With BEEF-vdW, we obtain for rocksalt tin(II) telluride (uniaxially strained by +1% along [110]) a calculated energy gap of 0.2 eV. When unstrained SnTe (rock-salt, Fm-3m) is measured, the band gap is 0.3 eV (0 K, direct).
With HSE06+D3(BJ), we obtain for Bi$_{3}$S$_{3}$O$_{2}$ [No. 139] (uniaxially strained by -3% along [100]) a calculated energy gap of 0.4 eV.
With HSE06, we obtain for Nb3VC2N2 [R-3m] a calculated energy gap of 0.0 eV.
Calculations on Cs$_{2}$Na$_{2}$OAt$_{2}$ [No. 139] with HSE12s+SOC yield a calculated energy gap of 2.5 eV.
Calculations on ordered Hg$_{0.5}$Zn$_{0.5}$Se [No. 122] with GW (G₀W₀@r²SCAN) yield a calculated energy gap of 0.8 eV.
With HSE06, we obtain for Ca$_{2}$Au$_{3}$ [No. 164] (using the Ca$_{2}$Cu$_{3}$ cell parameters) a calculated energy gap of 0.0 eV.
Calculations on Pb$_{2}$BO$_{3}$Br [No. 150] with HSE06 yield a calculated energy gap of 4.3 eV. When it is measured, the band gap is 3.33 eV (UV absorption edge).
With r2SCAN, we obtain for Ti$_{3}$Cu$_{2}$Zn [No. 123] (using the Sc$_{3}$Cu$_{2}$Zn cell parameters) a calculated energy gap of 0.0 eV.
With PBEsol, we obtain for α-VIr [No. 65] (uniaxially strained by +2.4% along [010]) a calculated energy gap of 0.0 eV.
With HSE06, we obtain for ZnTa$_{3}$B$_{8}$ [No. 191] a calculated energy gap of 0.0 eV.
Calculations on In$_{2}$AlP$_{2}$As [No. 8] (1 GPa) with HSE06 yield a calculated energy gap of 1.7 eV.
With RS-DDH, we obtain for MgHgSe2 [P-4m2] a calculated energy gap of 1.4 eV.
With PBEsol, we obtain for MgCdVO$_{4}$ [No. 8] a calculated energy gap of 0.3 eV.
With HSE06, we obtain for SrAuGaN [No. 129] a calculated energy gap of 0.0 eV.
Calculations on Ca$_{2}$Os$_{2}$Ge$_{2}$C [No. 12] with HISS yield a calculated energy gap of 0.0 eV.
With r²SCAN+rVV10, we obtain for ordered SnPtS$_{2}$Te$_{0.5}$Se$_{1.5}$ [No. 8] a calculated energy gap of 0.7 eV.
Calculations on Nb2WC2 [R3m] with r²SCAN+SOC yield a calculated energy gap of 0.0 eV.
With HSE06, we obtain for NaCuGaBO4 [I-4] a calculated energy gap of 2.4 eV.
With HSE06, we obtain for RaBaSe$_{2}$ [No. 166] (using the RaSrSe$_{2}$ cell parameters) a calculated energy gap of 2.8 eV.
Calculations on ordered Cd$_{0.25}$Zn$_{0.75}$Se$_{0.5}$Te$_{0.5}$ [No. 160] with PBEsol+D3(BJ) yield a calculated energy gap of 0.0 eV.
Calculations on TaOCl2Br [C2/m] with DD-RSH-CAM yield a calculated energy gap of 4.9 eV.
With HSE06, we obtain for Y$_{2}$AuAg [No. 38] a calculated energy gap of 0.0 eV.
With WC, we obtain for calcium thioaluminate [No. 97] (using the SrAl$_{2}$S$_{4}$ cell parameters) a calculated energy gap of 3.4 eV. When CaAl2S4 (Fddd) is measured, the optical gap is 4.83 eV (at 13 K, by optical absorption, on a single crystal).
With HISS, we obtain for MnPtF$_{6}$ [No. 148] (uniaxially strained by +2% along [11-20]) a calculated energy gap of 4.9 eV.